Calculated properties

| formula | symmetry | case | theory | remark | calculated band gap [eV] | experimental value |
|---|---|---|---|---|---|---|
| La-Zr-Ir compound LaZr2Ir2 | I4/mmm, No. 139 | - | DFT-HSE06 | - | 0.00 | - |
| Fe-Ni-Cu compound FeNi3Cu4 | I4/mmm, No. 139 | external pressure of 15 GPa | DFT-r2SCAN | - | 0.00 | - |
| Zn2Ir2TiHfMg2 | P-4m2, No. 115 | - | DFT-PBEsol | - | 0.00 | - |
| ZnSb2O6 | C2/m, No. 12 | - | DFT (LDA) | - | 0.37 | ZnSb2O6 (P42/mnm): band gap 3.31 eV (single crystal, 295 K, UV-vis absorption edge) |
| FeP (iron phosphide) | I4/mmm, No. 139 | - | HSE03 | - | 0.00 | - |
| PbCdSn4S6 | P2/m | at 8 GPa | WC | - | 0.00 | - |
| InSbS3Se | P1 | - | rSCAN | - | 2.05 | - |
| B7N3P3As | Imm2, No. 44 | - | M06 | - | 2.24 | - |
| LiAg2TaSe4 | I-4 | -1.5% uniaxial strain along [100] | DFT-HSE06 | - | 2.00 | - |
| CaTl2Bi2 | Cmcm | - | HISS | doubtful: it relaxed to a cell whose proportions differ from the given one's by over 8% | 0.00 | - |
| RbAgSiCl6 | P312 | at 2 GPa | DFT-HSE06 | - | 4.30 | - |
| Al3InN4 (aluminum indium nitride) | Pm-3m, No. 221 | - | DFT-HSE06 | - | 3.23 | - |
| NaSbS2 | C2/m, No. 12 | - | HSE06@PBE | - | 0.76 | NaSbS2 (monoclinic, C2/c): band gap 1.73 eV (powder, 300 K, UV-Vis diffuse reflectance) |
| CdCoSe2 | P-4m2 | - | DFT-HSE06 | not the ground state | 1.53 | - |
| Pb2SiC | R3m, No. 160 | external pressure of 1 GPa | r²SCAN+rVV10 | - | 0.00 | - |
| Ti-Ir compound Ti5Ir | C2/m, No. 12 | - | LDA (VWN) | - | 0.00 | - |